DFT results

| compound | symmetry | system | functional | result | experiment |
|---|---|---|---|---|---|
| rock-salt tantalum carbide | - | +1.6% biaxial strain parallel to (110), zero out-of-plane strain | N12 | density of states within about 0.2 eV of the Fermi level 0.315 states/eV per atom; mean Fermi velocity 9.407 10⁵ m/s; Drude plasma energy (mean over directions) 8.168 eV; resistivity times mean free path, ρλ (mean over directions) 7.087 10⁻¹⁶ Ω m²; energy relative to the unstrained cell 13.62 meV/atom; mean in-plane stress, positive in tension 12.84 GPa | unstrained TaC (Fm-3m): plasma energy = 7.9 eV (fit to optical phase data) |
| CaRu₂Zn₂B | P4/mmm | - | AM05 | volume 15.5 Å³/atom | - |